With PBEsol, we obtain for hexagonal CaY3 (P-6m2) a cell volume per atom of 33 A^3/atom. Calculations on tetragonal LaCoGe3 (I4mm) with LDA yield a cell volume per atom of 18 A^3/atom. Experimentally, LaCoGe3 (I4mm) has a volume of 18.67 Å³/atom (diffraction). With PET-OMAD-S (machine-learned potential), we obtain for orthorhombic ordered Ga2S2Te0.5Se0.5 (Imm2) a cell volume per atom of 25 A^3/atom. With PET-OMat-S (machine-learned potential), we obtain for Sc2NbGaC (P4/mmm) a cell volume per atom of 17 A^3/atom. With r²SCAN, we obtain for tetragonal Ni2Al3 (I4/mmm) a cell volume per atom of 12 A^3/atom. Calculations on orthorhombic InGaAlSb3 (Pmm2) with r²SCAN yield a cell volume per atom of 31 A^3/atom. Calculations on tetragonal TiCrIr6 (P4/mmm) with PBEsol yield a cell volume per atom of 14 A^3/atom. With PBEsol, we obtain for zincblende aluminum monophosphide (ε_biax = -0.5% in the (110) plane) a cell volume per atom of 20 A^3/atom. With PET-MAD-S 1.6 (machine-learned potential), we obtain for monoclinic W2S3O3 (C2/m) a cell volume per atom of 21 A^3/atom. Calculations on trigonal Ba2MgSb2 (P-3m1) with vdW-DF-cx yield a cell volume per atom of 39 A^3/atom. With PET-OMat-S (machine-learned potential), we obtain for tetragonal Ga6AlAs7 (I-4m2) a cell volume per atom of 24 A^3/atom. Calculations on orthorhombic Ta3Rh5 (Cmmm) (ε_biax = +1.6% in the (001) plane) with MACE-MPA-0 (machine-learned potential) yield a cell volume per atom of 16 A^3/atom.